First-principles data

- NaCl-type rubidium bromide: r²SCAN+rVV10 energy of formation -1.98 eV/atom; vs experiment: formation enthalpy = -389.2 kJ/mol (298 K, thermochemical table)
- IrBaB in P4/nmm: r²SCAN+rVV10 energy of formation -0.47 eV/atom
- InZrScN in P6̄m2: r2SCAN energy of formation -1.31 eV/atom
- BiOHS in P2₁: r²SCAN+D4 energy of formation -0.85 eV/atom